Formula, Space group, Method, Calculated band gap [eV], expt.
Cu3AsS4, Pmn21, HSE06 hybrid DFT, 1.29, band gap = 1.3 eV (enargite)
rhombohedral Bi3S6Sc, "R-3, rhombohedral", HSE06 hybrid DFT, 2.35, -
defect chalcopyrite zinc gallium selenide, -, DD-r2SCANH with spin-orbit coupling, 2.78, "band gap = 2.2 eV (defect chalcopyrite, 298 K, approximate)"
cubic Ca3Te4Zn, "P-43m, cubic", DD-r2SCANH with spin-orbit coupling, 3.09, -
CuCd2GaS4, I-42m, HSE06 hybrid DFT, 1.91, -
CuMg2GaSe4, I-42m, HSE06 hybrid DFT, 2.21, -
wurtz-kesterite Li2Se4SnZn, -, r2SCAN+rVV10, 2.06, band gap = 2.0 eV (monoclinic)
cubic In4Mo, "Im-3m, cubic", r2SCAN+rVV10, 0.00, -
monoclinic lanthanum oxysulfate, "C2/c, monoclinic", r2SCANh, 6.41, band gap = 5.3 eV (monoclinic)
monoclinic SbSc6Se3, "P21/m, monoclinic", r2SCAN meta-GGA, 0.00, -
monoclinic AsP3Si2Zn2, "C2, monoclinic", HSE06 hybrid DFT, 1.87, -
diopside (calcium magnesium metasilicate), -, HSE06 hybrid DFT, 6.96, -
orthorhombic Ba5O10Ta2, "Cmc21, orthorhombic", r2SCANh, 4.24, -
cubic hafnium pyrovanadate, "Pa-3, cubic", HSE06 hybrid DFT, 4.14, -
LiLuSe2, R-3m, r2SCAN meta-GGA, 2.09, -
tetragonal BeCu2SnTe4, "I-42m, tetragonal", HSE06 hybrid DFT, 0.30, -
ThCr2Si2-type Co2Si2Sr, -, r2SCAN meta-GGA, 0.00, -
tetragonal AlCuMg2Se4, "I-4, tetragonal", r2SCAN meta-GGA, 1.97, -
monoclinic Ba3Mo2O9, "C2/c, monoclinic", HSEsol, 3.97, -
tetragonal Ag2AlInSe4, "I-4, tetragonal", HSE06 hybrid DFT, 1.58, -
trigonal Mo4Ta3Ti2, "P-3m1, trigonal", r2SCAN meta-GGA, 0.00, -
tetragonal barium calcium tungstate, "I4/m, tetragonal", HSE06 hybrid DFT, 4.35, "optical gap = 3.6 eV (at room temperature, from the onset of optical absorption)"
monoclinic N4Y3Zr, "C2/m, monoclinic", r2SCAN meta-GGA, 0.00, -
orthorhombic Cu2MgS4Si, "Pmn21, orthorhombic", HSE06 hybrid DFT, 3.13, band gap = 3.2 eV (orthorhombic)
CsSn2(AsO4)3, R-3c, HSE06 hybrid DFT, 4.23, -
monoclinic Ba4O40Ta25, "P2/m, monoclinic", r2SCAN meta-GGA, 0.00, -
wurtzite lithium chloride, -, GW (G0W0 from r2SCAN), 9.42, LiCl (Fm-3m): band gap = 9.4 eV
rhombohedral BiFeMnO6Sr, "R3, rhombohedral", r2SCAN+U, 1.52, -
Cu2MgSiTe4, I-4, r2SCAN+rVV10, 0.82, -
niobium gallium carbide MAX phase, "P63/mmc, hexagonal", r2SCAN meta-GGA, 0.00, -
tetragonal Cd5In2Te8, "I-4m2, tetragonal", HSE06 hybrid DFT, 1.45, -
thortveitite-type lutetium pyrosilicate, -, HSE06 hybrid DFT, 6.54, "optical gap = 7.15 eV (10 K, exciton peak in synchrotron VUV luminescence excitation)"